Simulation summary

formula; symmetry; case; experimental value; theory; remark; cell volume per atom [Å^3/atom]
tausonite (STO); -; +1.5% uniaxial deformation along [111]; unstrained SrTiO3 (Pm-3m): volume 11.85 Å³/atom (diffraction); SevenNet-l3i5 (machine-learned potential); -; 12.4
10H-silicon carbide; P3m1, No. 156; under 5 GPa pressure; SiC (P3m1) at ambient pressure: volume 10.34 Å³/atom (diffraction); Tersoff (force field); -; 9.9
A15 GaMo3; Pm-3n, No. 223; +1.2% isotropic strain within the (110) plane; unstrained GaMo3 (Pm-3n): volume 15.05 Å³/atom (2 K, diffraction); PET-OMAD-S (machine-learned potential); -; 15.0
tellurium; C2/m, No. 12; -; Te (P3121): volume 34.00 Å³/atom (diffraction); PBE; -; 33.0
NbO6Sr2Zr; P4/mmm, No. 123; under 3 GPa pressure; -; PET-MAD-S 1.6 (machine-learned potential); -; 13.5
cuprite copper(I) oxide; -; +2.4% isotropic strain within the (001) plane; unstrained Cu2O (Pn-3m): volume 12.96 Å³/atom (diffraction); rigid-ion Morse (force field); -; 12.9
FeNi2O4; Fd-3m, No. 227; -2.25% isotropic strain within the (001) plane; -; SevenNet-0 (machine-learned potential); -; 10.3
HfO4Ti; Cmmm, No. 65; -; -; SevenNet-l3i5 (machine-learned potential); -; 11.7
GeN2OSi; Cc, No. 9; -; -; PBEsol; -; 12.9
tetragonal potassium niobium oxide; -; -; volume 12.98 Å³/atom (diffraction); PBEsol; -; 12.8
α-SnO; P4/nmm; -; volume 17.46 Å³/atom (diffraction); vdW-DF; doubtful: it relaxed to a cell whose proportions differ from the given one's by over 8%; 21.5
Mo2STe3; Imm2, No. 44; +0.5% isotropic strain within the (010) plane; -; rev-vdW-DF2; -; 23.9
Cd2MgTe5Zn2; C2/m, No. 12; -; -; PBE; -; 26.6
orthorhombic tridymite (silicon dioxide); C2221, No. 20; -0.75% uniaxial deformation along [100]; unstrained SiO2 (C2221): volume 15.08 Å³/atom (diffraction); WC; -; 13.9
Ta3V; P2/m, No. 10; +1.6% isotropic strain within the (001) plane; -; PET-OMAD-S (machine-learned potential); -; 16.8
Cd2SSe; P3m1, No. 156; -0.5% isotropic strain within the (0001) plane; -; PBEsol; -; 26.3